DFT results

Compound  Symmetry  Case  Functional  Remark  Result  lab value
Al12CoNi  P-1, No. 2  -1.2% uniaxial strain along [001]  LAK  -  density of states within about 0.4 eV of the Fermi level 0.382 states/eV per atom  -
C14 Co2Ta  P6_3/mmc, No. 194  +4.5% uniaxial strain along [11-20]  DFT (PBEsol)  -  density of states within about 0.4 eV of the Fermi level 1.463 states/eV per atom; energy relative to the unstrained cell 25.30 meV/atom; uniaxial stress, positive in tension 14.45 GPa  -
Ge6Pt7Zr4  Im-3m, No. 229  at 5 GPa  DFT (r2SCAN)  -  density of states within about 0.4 eV of the Fermi level 0.691 states/eV per atom  -
CGe2  C222_1, No. 20  -  r2SCAN+rVV10  -  density of states within about 0.4 eV of the Fermi level 0.055 states/eV per atom  -
CrPt2Cd  P4/mmm  -2.4% uniaxial strain along [110]  hybrid DFT (HSE06)  doubtful: the run may have ended in a false, metastable or unconverged electronic or spin state  density of states within about 0.4 eV of the Fermi level 0.480 states/eV per atom; largest spin moment on one atom 3.281 μB  -
Rh2O3(II)-type Fe2O3  -  +1% uniaxial strain along [100], other dimensions held  DFT (PBEsol)  -  density of states within about 0.4 eV of the Fermi level 0.807 states/eV per atom; spin polarisation near the Fermi level -81.75 %; largest spin moment on one atom 0.861 μB  unstrained Fe2O3 (R-3c): ordered moment 4.6 μB (for Fe)
Co6Ta5W  Immm, No. 71  on the lattice of Ta5WMo6  DFT (PBEsol)  -  density of states within about 0.4 eV of the Fermi level 1.140 states/eV per atom; spin polarisation near the Fermi level -18.40 %; largest spin moment on one atom 1.579 μB  -
Au2CuPd3Sn8  Pm, No. 6  -  OFR2  -  density of states within about 0.4 eV of the Fermi level 0.360 states/eV per atom  -
NbSe8Zr3  P-6m2, No. 187  -  r2SCAN+D3(BJ)  -  density of states within about 0.4 eV of the Fermi level 0.450 states/eV per atom  -
GeNb3O6  P6_322, No. 182  +1.6% biaxial strain in the (0001) plane  MS2  -  density of states within about 0.4 eV of the Fermi level 0.429 states/eV per atom  -
Au4TiZn3  Cmmm, No. 65  -  DFT (r2SCAN)  -  density of states within about 0.4 eV of the Fermi level 0.457 states/eV per atom  -
Ni6Pd3Pt  Cm, No. 8  Cm order with 41% unlike pairs  r2SCAN+rVV10  -  density of states within about 0.4 eV of the Fermi level 0.880 states/eV per atom; spin polarisation near the Fermi level -64.55 %; largest spin moment on one atom 1.012 μB  -
Cr2IrO8Sb  Cmmm, No. 65  -  MVS  doubtful  density of states within about 0.4 eV of the Fermi level 0.224 states/eV per atom; spin polarisation near the Fermi level 92.63 %; largest spin moment on one atom 2.673 μB  -
Mn2Co3Si  P63/mmc  on the lattice of Ti2Co3Si  PBEsol+SOC  -  density of states within about 0.4 eV of the Fermi level 1.143 states/eV per atom; largest spin moment on one atom 3.316 μB; largest orbital moment on one atom, in size 0.066 μB  -
AgCuGeHgSe4  Ama2, No. 40  +2.4% uniaxial strain along [100]  WC  -  density of states within about 0.4 eV of the Fermi level 0.429 states/eV per atom  -
Hg2Sn4Se5Te  P3m1  -  DFT (PBEsol)  -  density of states within about 0.4 eV of the Fermi level 0.345 states/eV per atom  -